First-principles data

| compound | space group | system | measured | functional | remark | result |
|---|---|---|---|---|---|---|
| AgSc4AlSe8 | P-42m | +2.4% uniaxial strain along [100] | - | OFR2 | - | mean electron effective mass 2.18 electron masses |
| Li7Nb12S24 | P-1, no. 2 | - | - | DFT (r2SCAN) | - | density of states within about 0.4 eV of the Fermi level 0.381 states/eV per atom; shear modulus (Hill average) 41.49 GPa; Young's modulus (Hill average) 101.8 GPa; Poisson's ratio (Hill average) 0.227; longitudinal speed of sound in a polycrystal 5.295 km/s; transverse speed of sound in a polycrystal 3.146 km/s |
| strontium zinc oxide (SrZnO2) | R-3m, no. 166 | +2% biaxial strain in the (10-10) plane, other dimensions held | SrZnO2 (Pnma): band gap = 3.95 eV (nanostructure, optical absorption edge) | DSH | - | calculated smallest direct gap 5.750 eV |
| C16H10HgN4O2 | P-1, no. 2 | at 2 GPa | - | r2SCAN+D3(BJ) | - | hole mass (harmonic mean over directions) 1.393 m_e |
| hcp indium | P63/mmc, no. 194 | - | In (I4/mmm): volume = 26.14 Å³/atom (diffraction) | DFT (LDA) | - | volume 24.7 Å³ per atom |
| BaCu2SnGe | I4mm, no. 107 | +2.4% biaxial strain in the (001) plane | - | MACE-MPA-0 (machine-learned potential) | - | energy relative to the unstrained cell 6.278 meV/atom; mean in-plane stress, positive in tension 1.870 GPa |
| V3Mo3Si2 | R32, no. 155 | +1.8% shear strain between [1-100] and [0001] | - | hybrid DFT (HSE06) | - | density of states within about 0.2 eV of the Fermi level 0.281 states/eV per atom; energy relative to the unstrained cell 2.099 meV/atom; shear stress 2.754 GPa |
| CH3F | P21/c, no. 14 | at 2 GPa | - | DD-RSH-CAM | doubtful: the cells may differ in a second way, such as a distortion that only some of them made, so their differences needn't come from the stated change | calculated smallest direct gap 13.06 eV |
| CuFe2IO6 | R3, no. 146 | - | - | DFT-PBEsol | not the ground state | formation energy -0.69 eV per atom |
| HfTiSnS6 | R-3, no. 148 | - | - | rev-vdW-DF2 | - | formation energy -1.16 eV per atom |
| Ba3La3YO9 | R3, no. 146 | - | - | DFT (r2SCAN) | - | volume 19.1 Å³ per atom |
| Zr4Ag3Au5 | I4mm, no. 107 | - | - | MACE-MPA-0 (machine-learned potential) | without LO-TO splitting | highest zone-center phonon frequency 191 cm⁻¹ |